First-principles data

Ga2Al2S5Se (C2, monoclinic), -1.5% (001) biaxial strain; r²SCAN; electron effective mass m* 0.45 m_0
Co4Mn2SiGe (P4/mmm, tetragonal); SevenNet-0 (machine-learned potential); enthalpy of formation -0.36 eV atom⁻¹
AlGaMgSe2STe (P1, triclinic); r²SCAN; V/N 26.4 Å^3/atom
AuAg7 (C2/m, monoclinic), constrained to the Ag7Cu lattice; EAM (force field); Voigt–Reuss–Hill shear modulus 38.60 GPa; Young's modulus (Voigt–Reuss–Hill average) 104.6 GPa; Poisson's ratio (Hill) 0.355; longitudinal sound velocity vl (polycrystalline) 3.797 km s⁻¹; speed of sound (shear waves, polycrystal) 1.799 km s⁻¹; Debye temperature from elastic constants 236.4 K
Au2GeSe3 (Cmc2_1, orthorhombic); PET-MAD-S 1.6 (machine-learned potential) (remark: doubtful: it relaxed to a cell whose proportions differ from the given one's by over 8%; without LO-TO splitting); maximum zone-center phonon frequency (no LO-TO splitting) 278 1/cm
Ba3Mg2Cu2As4 (P-3m1); PBE0; theoretical direct gap Eg,dir 1.893 eV
ZrTh2O6 (P-3m1, trigonal); MACE-MPA-0 (machine-learned potential); lowest ω_opt(Γ) (< 0 if imaginary) -72.82 1/cm
wolframite-type gallium orthotantalate (P2/c, monoclinic); HSE; shortest Ga nearest-neighbour distance 1.957 Å; distance from gallium to the furthest atom in its first coordination sphere 2.045 Å
copper germanium sulphide (Cu2GeS3) (Cm, monoclinic), Cm site ordering; r²SCAN; V/N 18.5 Å^3/atom
Sn2CsBr5 (I4/mcm, tetragonal); GGA-PBEsol; theoretical direct gap Eg,dir 2.558 eV; vs observed: optical gap 3.3 eV (powder, diffuse reflectance)
TiNbAu8 (P4/m); r²SCAN (remark: doubtful); V/N 17.2 Å^3/atom
TaW6Al (P4/mmm); EAM (force field) (remark: without LO-TO splitting); maximum zone-center phonon frequency (no LO-TO splitting) 300 1/cm
Fe5Pt3 (I4/mmm); r²SCAN; enthalpy of formation -0.24 eV atom⁻¹
Pd3MnFe4 (P4/mmm, tetragonal); PET-OMat-S (machine-learned potential); compression modulus 173 GPa
C8H21NO4Se (P-1, triclinic), constrained to the C8H21NO4S lattice; HISS+SOC; theoretical Eg 6.86 eV
CrW3O12 (Cm, monoclinic); HSE (remark: doubtful: the cells may differ in a second way, such as a distortion that only some of them made, so their differences needn't come from the stated change); theoretical Eg 2.29 eV